Computed values

Formula  Symmetry  Case  Theory  Remark  Result  lab value
RhSn2  I4/mcm  -  DFT (PBEsol)  -  volume 19.4 Å³ per atom  volume = 19.25 Å³/atom (diffraction)
CO5Ti4  P-1  neutral vacancy on the O sublattice (VO) (site 1 of 3), 30-site supercell  DFT (r2SCAN)  -  density of states within about 0.4 eV of the Fermi level 0.361 states/eV per atom  -
Cd2MgSTe2  Imm2  -  hybrid DFT (HSE06)  -  lattice constant a 4.437 Å; lattice constant b 13.38 Å; lattice constant c 6.234 Å; density 4.814 g/cm³; mean distance to the nearest neighbour 2.628 Å; shortest distance between two atoms 2.517 Å  -
Au2KTe2Tl  P-3m1  neutral K interstitial (K_{i}), 24-atom supercell, referenced to the pure elements  SevenNet-0 (machine-learned potential)  -  formation energy -0.59 eV  -
Li6UO6  R-3m  Cl substituting for O, 1 in 24  DFT (PBEsol)  -  net spin moment of the cell 1 μB; largest spin moment on one atom 0.523 μB  -
Au4Ga2Y3(010) slab  C2/m  9.0 Å thick  DFT (r2SCAN)  -  density of states within about 0.2 eV of the Fermi level 0.595 states/eV per atom  -
LaAuAs  P63/mmc  (11-20) surface, 4.4 Å film  hybrid DFT (HSE06)  -  density of states within about 0.2 eV of the Fermi level 0.413 states/eV per atom  -
CoCuIn8Pd2  I4/mmm  -  hybrid DFT (HSE06)  doubtful  elastic Debye temperature 234.4 K  -
Ti6W3CoNi2  Cmmm  -  DFT (r2SCAN)  doubtful: the cells may be in different spin or electronic states, so their differences needn't come from the stated change  density 9.615 g/cm³  -
I4PbTl2  C2/m  -  hybrid DFT (HSE06)  -  calculated smallest direct gap 2.741 eV  -
rhombohedral antimony tritelluride  R-3m  Li-on-Sb substitution (LiSb), 1 of 14 replaced  HSE06+D3(BJ)  -  substitution energy -1.23 eV  -
Hf2NbTe2  I4/mmm  -  SCAN+rVV10  -  density of states within about 0.2 eV of the Fermi level 0.470 states/eV per atom  -
SrZrO3 (strontium zirconium oxide)  C2/c  (001)-oriented surface, 11.1 Å thick  rigid-ion Morse (force field)  -  surface energy 1.37 J/m²  -
HfNi3Zn2  P-3m1  -  DFT (r2SCAN)  -  formation energy -0.33 eV per atom  -
C2S2Ti3Zr  P3m1  neutral C-on-S antisite (CS) (next to 6 Ti), 32-atom supercell, referenced to the pure elements  SevenNet-0 (machine-learned potential)  -  formation energy 2.56 eV  -
hafnon (hafnium orthosilicate)  -  Al-on-Si substitution (AlSi), 16.7% Al doping  DFT (r2SCAN)  -  calculated widest gap near the Fermi level 5.786 eV; calculated gap between filled and empty levels 0.000 eV  undoped HfSiO4 (amorphous): band gap = 6.0 eV